Simulation summary

| crystal | space group | case | observed | method | remark | result |
|---|---|---|---|---|---|---|
| Bi2S2Se | R-3m | - | - | PET-OMat-S+D3(BJ) (machine-learned potential) | - | lowest zone-centre optic mode frequency (negative when imaginary) 42.24 1/cm |
| ordered In0.25Al0.75P0.5Sb0.5 | R3m | +1% (0001) biaxial strain | - | PET-OMat-S (machine-learned potential) | - | lowest zone-centre optic mode frequency (negative when imaginary) 41.21 1/cm |
| Hf2TaMo3 | P4mm | - | - | DFT-PBEsol | - | lowest zone-centre optic mode frequency (negative when imaginary) 45.54 1/cm; basal-plane resistivity due to electron-phonon scattering at 300 K 16.99 μΩ-cm; phonon resistivity ρ_ph parallel to c at T = 300 K 48.98 μΩ-cm; EPC constant λ 0.698; average distance an electron travels between collisions at 300 K 4.660 nm |
| ZrCuAl | P6_3/mmc | - | - | DFT-PBEsol | - | lowest zone-centre optic mode frequency (negative when imaginary) -103.1 1/cm |
| ordered Cd0.5Zn0.5Se0.5Te0.5 | Pmm2 | - | - | DFT-PBEsol | - | lowest zone-centre optic mode frequency (negative when imaginary) 44.74 1/cm; κ_l,avg (300 K) 5.754 W/(m·K); direction-averaged lattice contribution to the thermal conductivity at 300 K with every element isotopically pure 5.872 W/(m·K) |
| TaWSe2Te2 | P3m1 | -0.5% (0001) biaxial strain | - | rVV10 | - | lowest zone-centre optic mode frequency (negative when imaginary) 18.28 1/cm |
| RbRhTe2 | R-3m | - | - | DFT-HSE06 | - | lowest zone-centre optic mode frequency (negative when imaginary) 60.62 1/cm |
| B4AsSb3 | R3m | - | - | MACE-MPA-0 (machine-learned potential) | - | lowest zone-centre optic mode frequency (negative when imaginary) 66.75 1/cm |
| SrAsH | P2_1/m | -0.8% (010) biaxial strain | - | DFT-r2SCAN | - | lowest zone-centre optic mode frequency (negative when imaginary) 64.50 1/cm |
| 2H-carborundum | - | applied [1-100]–[11-20] shear of +1.5% | unstrained SiC (2H, P63mc): refractive index 2.6686 (at 500 nm); unstrained SiC (P63mc): electronic permittivity 6.51 (in the basal plane, long-wavelength limit of Cauchy fit to measured indices) | r2SCAN+D4 | - | lowest zone-centre optic mode frequency (negative when imaginary) 269.5 1/cm; average ε_∞ 6.572; static refractive index n(0) averaged over directions 2.563 |
| ordered Ca2NCl0.5I0.5 | R-3m | - | - | DFT-r2SCAN | - | lowest zone-centre optic mode frequency (negative when imaginary) 64.88 1/cm; κ_l,avg (300 K) 4.383 W/(m·K); lattice thermal conductivity perpendicular to the c axis at 300 K 5.755 W/(m·K); c-axis κ_lat at 300 K 1.640 W/(m·K); direction-averaged lattice contribution to the thermal conductivity at 300 K with every element isotopically pure 4.439 W/(m·K) |
| ordered In0.75Ga0.25As0.75Sb0.25 | Pm | ε_[001] = -0.75%, uniaxial | - | PET-OMat-S (machine-learned potential) | - | lowest zone-centre optic mode frequency (negative when imaginary) 32.74 1/cm |
| Ba2NbS2Se2 | I4/mmm | - | - | DFT-PBEsol | - | lowest zone-centre optic mode frequency (negative when imaginary) 60.51 1/cm; basal-plane resistivity due to electron-phonon scattering at 300 K 71.10 μΩ-cm; phonon resistivity ρ_ph parallel to c at T = 300 K 113.5 μΩ-cm; EPC constant λ 0.372; average distance an electron travels between collisions at 300 K 4.007 nm |
| Pb4SSe2Te | R3m | at 3 GPa | - | GFN1-xTB (tight binding) | - | lowest zone-centre optic mode frequency (negative when imaginary) 30.31 1/cm |
| AgPS | Pnma | - | - | DFT-r2SCAN | - | lowest zone-centre optic mode frequency (negative when imaginary) 15.66 1/cm |
| InB3P3Sb | P3m1 | - | - | DFT-HSE06 | - | lowest zone-centre optic mode frequency (negative when imaginary) 56.38 1/cm |
| Sr2RuAuSi2 | P-4m2 | - | - | DFT-PBEsol | - | lowest zone-centre optic mode frequency (negative when imaginary) 99.81 1/cm; basal-plane resistivity due to electron-phonon scattering at 300 K 31.14 μΩ-cm; phonon resistivity ρ_ph parallel to c at T = 300 K 29.34 μΩ-cm; EPC constant λ 0.226; average distance an electron travels between collisions at 300 K 9.290 nm |
| KGaTe2 | I4/mcm | - | - | PET-MAD-S 1.6 (machine-learned potential) | - | lowest zone-centre optic mode frequency (negative when imaginary) 61.35 1/cm |
| CsK4CuO2Se | P4/mmm | ε_[001] = -1.5%, uniaxial | - | DFT-r2SCAN | - | lowest zone-centre optic mode frequency (negative when imaginary) 51.78 1/cm; average ε_∞ 3.205; static refractive index n(0) averaged over directions 1.790 |
| Sn2HfSiO6 | R3 | - | - | r2SCAN+rVV10 | - | lowest zone-centre optic mode frequency (negative when imaginary) 117.6 1/cm |
| Ti3CoRh2 | P4/mmm | - | - | DFT-r2SCAN | doubtful | lowest zone-centre optic mode frequency (negative when imaginary) 78.08 1/cm |
| La2NiZn | Amm2 | P = 3 GPa | - | DFT-HSE06 | - | lowest zone-centre optic mode frequency (negative when imaginary) 49.26 1/cm |
| K2LiScI2Br4 | I4/m | -0.75% (110) biaxial strain | - | DFT-PBEsol | - | lowest zone-centre optic mode frequency (negative when imaginary) 15.23 1/cm; average ε_∞ 3.919; static refractive index n(0) averaged over directions 1.980 |
| Mg2LaAg | F-43m | - | - | SevenNet-l3i5 (machine-learned potential) | - | lowest zone-centre optic mode frequency (negative when imaginary) 71.03 1/cm |